Compound & Symmetry & System & Functional & Calculated energy band gap [eV] & experiment \\
\hline
monoclinic Pt$_{3}$P$_{3}$S$_{3}$Cl & Cc, No. 9 & - & r2SCAN & 2.01 & - \\
orthorhombic PtPbSe$_{3}$ & Cmcm, No. 63 & - & r2SCAN+rVV10 & 0.00 & - \\
cubic Sn$_{2}$Ca$_{6}$NCl & Fm$\bar{3}$m, No. 225 & - & HSE06 & 0.52 & - \\
monoclinic Sn$_{3}$In$_{8}$Zn$_{3}$N$_{14}$ & P2$_{1}$, No. 4 & - & HSE06 & 0.96 & - \\
Sn2Se3 & Pnma & - & HSE06 & 0.65 & - \\
C4H11NBr2 & Pnma & - & HSE06 & 5.51 & - \\
hexagonal SnCoZr & P$\bar{6}$2m, No. 189 & - & r2SCAN & 0.00 & - \\
triclinic Ga$_{3}$Si$_{6}$P$_{3}$N$_{16}$ & P1, No. 1 & - & r2SCAN & 4.94 & - \\
OsPtP4 & P21/c & - & HSE06 & 0.00 & - \\
cubic CuRbTeS$_{3}$ & P2$_{1}$3, No. 198 & - & DD-r2SCANH with spin-orbit coupling & 3.21 & CuRbTeS3 (phase not stated): band gap = 1.95 eV \\
orthorhombic Ta$_{2}$PaB$_{3}$O$_{12}$ & Fddd, No. 70 & - & r2SCAN & 3.58 & - \\
monoclinic Sn$_{3}$HfO$_{8}$ & P2/m, No. 10 & - & evGW0 & 4.14 & - \\
trigonal ZnCuLuAsP & P3m1, No. 156 & - & HSE06 & 0.52 & - \\
monoclinic ordered Na$_{0.5}$Li$_{0.5}$VMoO$_{6}$ & Cm, No. 8 & - & DD-r2SCANH with spin-orbit coupling & 4.95 & - \\
cubic ZnY$_{4}$S$_{3}$ & Pm$\bar{3}$m, No. 221 & - & r2SCAN & 0.00 & - \\
rhombohedral Zr$_{2}$Sc$_{2}$YN$_{5}$ & R$\bar{3}$m, No. 166 & - & r2SCAN & 0.00 & - \\
rhombohedral Bi$_{2}$Rb$_{6}$O & R$\bar{3}$, No. 148 & - & HSE06 & 0.41 & - \\
trigonal K$_{4}$BC$_{7}$SCl & P3m1, No. 156 & - & HSE06 & 0.35 & - \\
LaOs3IrSb12 & R-3 & - & HSE06 & 0.66 & - \\
rhombohedral Ta$_{2}$Cu$_{3}$Ag$_{3}$Te$_{8}$ & R3m, No. 160 & - & HSE06 & 1.80 & - \\
orthorhombic BaTiO$_{7}$Te$_{2}$ & Ama2, No. 40 & - & DD-r2SCANH with spin-orbit coupling & 3.73 & - \\
alpha-Mg$_{3}$N$_{2}$ & - & - & HSE06 & 2.78 & band gap = 2.8 eV \\
monoclinic CuCaOI$_{2}$ & C2/m, No. 12 & spin polarization neglected & r2SCAN+rVV10 & 1.22 & - \\
rhombohedral Cs$_{3}$AsTe$_{3}$ & R3m, No. 160 & - & r2SCAN+rVV10 & 1.05 & - \\